First-principles data

r2SCAN run on cubic manganese diselenide(001) (Pa-3, cubic), 11.6 Å film (remark: not the ground state) finished: net magnetic moment = 1.02 μB/atom
r2SCAN+D3(BJ) run on monoclinic In2Mg(010) (C2/m, monoclinic), 8.7 Å film finished: density of states within about 0.2 eV of the Fermi level = 0.479 states/eV per atom
Stillinger-Weber (force field) run on rhombohedral ordered Cd0.2Zn0.8S0.8Se0.2 (R3m, rhombohedral) finished: elastic constant C44 = 26.34 GPa
LDA run on triclinic ordered ZrBr1.5Cl2.5 (P1, triclinic) finished: energy of mixing from ZrCl4 and ZrBr4 in the P2/c structure = 2.914 meV/atom
RPBE run on trigonal NbSi2C3 (P3m1, trigonal), Y substituting for Nb (Y_Nb), 11.1% Y finished: density of states within about 0.4 eV of the Fermi level = 0.304 states/eV per atom
PW91 run on orthorhombic ordered GaP0.8As0.2 (Imm2, orthorhombic) finished: calculated band gap = 1.22 eV; vs measured: GaP0.8As0.2 (alloy, F-43m): band gap = 2.06 eV (polycrystal, indirect, photovoltaic and luminescence)
PBE run on cubic indium(III) nitride finished: formation energy = 0.11 eV/atom; vs measured: InN (P63mc): formation enthalpy = -4.8 kcal/mol (298 K)
PBE+D3(BJ) run on orthorhombic Zn2CaSi2(100) (Imm2, orthorhombic), 6.1 Å film finished: work function = 3.83 eV
PET-OMAD-S (machine-learned potential) run on hexagonal magnesium telluride(10-10) (P6422, hexagonal), 6.5 Å film finished: surface energy = 0.37 J/m2
r2SCAN+D3(BJ) run on corundum-type gallia finished: volume = 9.8 Å³/atom; vs measured: Ga2O3 (C2/m): volume = 10.44 Å³/atom (273 K, diffraction)
PBE+D3(BJ) run on monoclinic WNbSe3S (Cm, monoclinic), atomically thin sheet, 2 layers finished: calculated band gap = 0.00 eV
PW91 run on orthorhombic NiPdGeSi(100) (Pmn21, orthorhombic), 3.5 Å film (remark: doubtful: it includes the strain energy of another functional's geometry) finished: surface energy = 1.13 J/m2